Calculated properties

- GaAl5N4P2 (P3m1): LAK computed Eg 0.00 eV
- cubic perovskite BaMoO3 (Pm-3m), +0.5% uniaxial strain along [001]: HSE12s average volume per atom 12.8 Å^3/atom
- intermetallic MoPd4 (No. 166), under biaxial strain of -1.5% in the (0001) plane: MEAM (force field) (remark: without LO-TO splitting) maximum zone-center phonon frequency (no LO-TO splitting) 259 cm^-1
- indium aluminum nitride InAl2N3 (No. 9): PET-OMat-S (machine-learned potential) average volume per atom 12.2 Å^3/atom
- yttrium aluminum iodide YAlI4 (No. 12): r²SCAN+rVV10 (remark: without LO-TO splitting) maximum zone-center phonon frequency (no LO-TO splitting) 196 cm^-1
- anatase TiO2 (I41/amd), -2% biaxial strain in the (100) plane: PET-MAD-S 1.6 (machine-learned potential) total energy per atom referenced to zero strain 9.026 meV per atom, average in-plane stress (σxx + σyy)/2 (tensile > 0) -6.674 GPa
- Al3B2As5 (R3m), +2.4% biaxial strain in the (10-10) plane: PBEsol (remark: without LO-TO splitting) maximum zone-center phonon frequency (no LO-TO splitting) 626 cm^-1
- CdZnSc4O8 (F-43m), on the lattice of CdZnIn4O8: rSCAN computed minimum direct band gap 3.353 eV
- HfSe2 (hafnium(IV) selenide) (No. 166), 1 GPa: MS-B86bl computed minimum direct band gap 1.554 eV [experiment: HfSe2 (1T, P-3m1) at ambient pressure: smallest direct gap = 2.02 eV (reflectivity)]
- Sr2NbO4 (I4/mmm): r2SCAN cell length a 4.011 Å, lattice parameter c 12.69 Å, mass density 5.404 g cm⁻³, mean NN distance 2.142 Å, d_min(Sr–first shell) 2.419 Å, longest Sr bond length in the first coordination shell 2.419 Å
- Na2MgSiTe4 (No. 121): r²SCAN+D4 computed Eg 1.10 eV
- intermetallic Zr2TiFe3 (No. 166): r2SCAN (remark: doubtful) formation energy per atom -0.16 eV atom⁻¹